Simulation summary

## Pd8P (100) (Cmmm)
r²SCAN results
work function: 4.89 eV

## CsSrAl5Ge (001) (P4/nmm)
r²SCAN+rVV10 results
work function: 1.78 eV

## ZrIr5AuAl3 (I4/mmm), (118) surface
r²SCAN results
work function: 4.91 eV

## Pt2Cu (105) (I4/mmm)
GGA-PBE results
work function: 5.41 eV

## Y2In (11-20) (P63/mmc)
GGA-PBE results
work function: 3.36 eV

## Th2Co2Bi (001) (Pmmn), no spin
r²SCAN+rVV10 results
work function: 4.26 eV

## Ba4BiAs (P4/nmm), (101) surface
GGA-PBE results
work function: 2.11 eV

## RhPdAs (101) (Pnma)
r²SCAN+rVV10 results
work function: 4.84 eV

## Hf2Ge (101) (I4/mcm)
r²SCAN results
work function: 3.49 eV

## AcNiGe2 (012) (Pmmn), no spin
r²SCAN results
work function: 4.24 eV

## anti-CdCl2-type Y2C (10-14)
r²SCAN+rVV10 results
work function: 2.84 eV
measured: Y2C (R-3m): work function 2.9 eV (polycrystal, photoelectron spectroscopy)

## ThGeSe (001) (P4/nmm)
r²SCAN+rVV10 results
work function: 4.20 eV